Calculated properties

DyAl intermetallic, slab cut parallel to the (110) plane, thickness ≈ 10 Å, Lu substituted for the outermost Dy by PBEsol+SOC -> net magnetic moment 1.15 μB per atom
Y4SbBi3 (P2/c) by HSE06 hybrid DFT (remark: doubtful) -> density of states within about 0.4 eV of the Fermi level 0.097 states/eV per atom
perovskite SrSnO3 (Pnma, #62), Y substituting for Sr (Y(Sr)), 1 out of 8 by DFT (PBEsol) -> substitution energy -0.76 eV
Hf4Zr3C2N5 (P1, #1), neutral vacant Hf site (Va(Hf)) (site 1 of 4), relative to the pure elements, supercell of 42 atoms by HSE06 hybrid DFT (remark: doubtful: it includes the strain energy of another functional's geometry) -> formation energy 2.24 eV
Ba2Cu4AsSb3 (C222, #21), Pb substituting for Sb (Pb(Sb)) (4-fold site), 1 out of 9 by r2SCAN meta-GGA -> substitution energy 0.50 eV
manganese bromide (MnBr2) (P63mc, #186), neutral vacant Mn site (Va(Mn)), 24-atom supercell by HSE06 hybrid DFT -> computed widest gap near the Fermi level 2.790 eV, computed gap between filled and empty levels 0.000 eV, net spin moment of the cell 33 μB, largest spin moment on one atom 4.566 μB [measured: MnBr2 (P-3m1): band gap 4.4 eV (film, 1 layer, 1.7 K, scanning tunnelling spectroscopy)]
Hf3PtS8, neutral Pt-on-Hf antisite (site 1 of 2) in a sheet, 36-atom cell, from the pure elements by HSE06 hybrid DFT -> formation energy 4.03 eV
RhPt8 intermetallic (I4/mmm, #139) by r²SCAN+SOC -> density of states within about 0.4 eV of the Fermi level 1.436 states/eV per atom
Ag5Cu4 intermetallic (P31m, #157), (10-10) facet, t_film = 16.5 Å by HSE06 hybrid DFT -> computed band gap 0.00 eV
ScSeCl, neutral Cl-on-Se antisite (Cl(Se)) in a sheet, 36-atom supercell by HSE06 hybrid DFT (remark: doubtful) -> work function 4.28 eV
RuCo3Cu2 (Amm2), neutral Co vacancy (next to 4 Co, 4 Cu and 4 Ru), 36-atom cell by DFT (PBEsol) -> mean outward shift of the defect site's first shell of neighbours -0.017 Å, largest shift of a host atom 0.054 Å
In3Ga2PSb4 (Imm2), Sn substituting for Sb (site 1 of 4), 1 in 12 by vdW-DF2 (remark: doubtful: it includes the strain energy of another functional's geometry) -> substitution energy 0.52 eV